Crystal & Space group & System & Functional & Remark & Result & measured \\
\hline
Cu2CdSnS3Se & Cc & - & PBEsol & - & average volume per atom 21.6 Å^3/atom & - \\
C$_{20}$H$_{16}$Cl$_4$Cu$_4$As$_4$ & P$\bar{1}$ & - & DD-RSH-CAM & - & calculated minimum direct band gap 3.060 eV & - \\
Sr$_2$PtIn$_3$Ga$_4$ & P$\bar{4}$m2 & - & optB88-vdW & - & formation enthalpy -0.43 eV/atom & - \\
YInCO & P6$_3$mc & - & OFR2 & - & average volume per atom 15.5 Å^3/atom & - \\
HfRh$_4$Cu$_2$Si & P4/mmm & - & r2SCAN & - & formation enthalpy -0.63 eV/atom & - \\
Al$_6$NP$_4$As & P3m1 & - & GFN1-xTB (tight binding) & without LO-TO splitting & maximum zone-center phonon frequency (no LO-TO splitting) 528 cm^-1 & - \\
moganite (SiO$_2$) & - & ε_[100] = -3%, uniaxial & BKS (force field) & - & average volume per atom 11.9 Å^3/atom & unstrained SiO2 (C2/c): volume 12.67 Å³/atom (298 K, diffraction) \\
Ir$_2$CuZn$_5$ & I4/mmm & - & PBEsol & - & formation enthalpy -0.19 eV/atom & - \\
MnRhO$_4$ & P2$_1$ & - & r2SCAN+D3(BJ) & doubtful & density of electronic states g(E) within roughly 0.4 eV on either side of the Fermi level 0.369 states/eV per atom; spin polarisation near the Fermi level 64.53 %; maximum site-projected spin moment 2.735 Bohr magnetons & - \\
Hf3Ga2 & P4/mbm & +1% biaxial strain in the (001) plane & mBEEF & - & average volume per atom 18.9 Å^3/atom & - \\
ZrPt2Si3 & I4/mmm & - & vdW-DF-cx & - & calculated energy gap 0.00 eV & - \\
CaTi2O4 & Cmcm & - & PBEsol & - & average volume per atom 10.5 Å^3/atom & volume 10.87 Å³/atom (diffraction) \\
MnS$_6$F$_2$ & C2/m & (010)-plane biaxial strain: -2.4% & M11 & - & calculated energy gap 7.03 eV & - \\
InGaP2 & P3m1 & -4.5% biaxial strain in the (0001) plane, other dimensions held & r2SCAN & - & E$_{strain}$ 60.09 meV/atom; average in-plane stress (tensile positive) -10.10 GPa & - \\
Zr$_2$HfS$_2$Se$_4$ & P3m1 & (0001)-plane biaxial strain: +1.5% & HLE17 & - & calculated energy gap 0.88 eV & - \\
B$_6$NP$_5$ & Pmm2 & under biaxial strain of +3% in the (001) plane, other dimensions fixed & r2SCAN & - & onset energy of strong light absorption (abs. coeff. 10/μm) 3.655 eV; reflectance at 589 nm 26.68 %; refractive index n (λ = 589 nm) 3.136; imaginary part of the refractive index at 589 nm 0.047; refractive index n (λ = 193 nm) 3.655; imaginary part of the refractive index at 193 nm 3.138 & - \\
SrCuSBr & P4/nmm & - & PBEsol & - & average volume per atom 22.4 Å^3/atom & - \\
KNa$_2$AsO$_4$ & I222 & at the lattice parameters of KAg$_2$AsO$_4$ & MACE-MPA-0 (machine-learned potential) & - & Hill shear modulus 19.33 GPa; VRH-averaged elastic modulus E 48.40 GPa; polycrystalline Poisson's ratio ν (Hill average) 0.252; isotropic aggregate V$_P$ 4.547 km s⁻¹; polycrystalline transverse sound velocity 2.618 km s⁻¹; Debye temperature Θ$_D$ from the average sound velocity 340.1 K & - \\
AgRhSi$_2$ & P2$_1$/m & - & HSEsol & - & average volume per atom 15.2 Å^3/atom & - \\
chalcopyrite AgAlS$_2$ & - & +4.5% shear deformation between [110] and [001] & PET-OMAD-S (machine-learned potential) & - & E$_{strain}$ 3.017 meV/atom; shearing stress (τ) 1.079 GPa & - \\
In3GaAl2As6 & Cm & -1.2% biaxial strain in the (001) plane & HSE06 & - & average volume per atom 25.1 Å^3/atom & - \\
YZnPb & P6$_3$/mmc & (11$\bar{2}$0)-plane biaxial strain: -2.25% & r2SCAN+rVV10+SOC & - & density of electronic states g(E) within roughly 0.4 eV on either side of the Fermi level 0.170 states/eV per atom; E$_{strain}$ 10.02 meV/atom; average in-plane stress (tensile positive) -3.146 GPa & - \\
Hf3Ga5 & Pmmm & - & r2SCAN & - & formation enthalpy -0.47 eV/atom & - \\
InAl2B5N8 & P3m1 & - & HSE06+D3(BJ) & - & density of electronic states g(E) within roughly 0.4 eV on either side of the Fermi level 0.150 states/eV per atom & - \\